{"compound": "RbBO₂", "space_group": "R-3c, rhombohedral", "method": "rVV10", "calculated least direct gap [eV]": 3.77}
{"compound": "orthorhombic perovskite ScAlO₃", "method": "revPBE", "energy of formation [eV/atom]": -3.05}
{"compound": "α-Sr₃(PO₄)₂", "method": "B3LYP", "lattice constant a [Å]": 5.467, "lattice constant c [Å]": 19.950, "expt.": "a = 5.39 Å (single crystal, single-crystal diffraction)"}
{"compound": "Co₃Al₂Si₃O₁₂ garnet", "method": "PBE0", "volume [Å³/atom]": 9.4, "expt.": "volume = 9.41 Å³/atom (diffraction)"}
{"compound": "zinc blende AlAs", "method": "rev-vdW-DF2", "bulk modulus [GPa]": 69, "expt.": "bulk modulus = 77 GPa (zincblende)"}
{"compound": "wurtz-stannite Cu₂ZnSiS₄", "method": "BEEF-vdW", "lattice constant a [Å]": 7.416, "lattice constant b [Å]": 6.520, "lattice constant c [Å]": 6.208, "expt.": "a = 7.437, b = 6.4, c = 6.139 Å (single crystal, 296 K, single-crystal X-ray diffraction, on the paper's own axes)"}
{"compound": "antigorite (Mg₄₈Si₃₄O₈₅(OH)₆₂)", "method": "revPBE", "elastic constant C33 [GPa]": 179, "elastic constant C44 [GPa]": 60.9, "elastic constant C66 [GPa]": 12.8}
{"compound": "chalcopyrite ZnGeAs₂", "method": "vdW-DF-cx", "lattice constant a [Å]": 5.668, "lattice constant c [Å]": 11.202, "expt.": "a = 5.672, c = 11.153 Å (chalcopyrite, 298 K)"}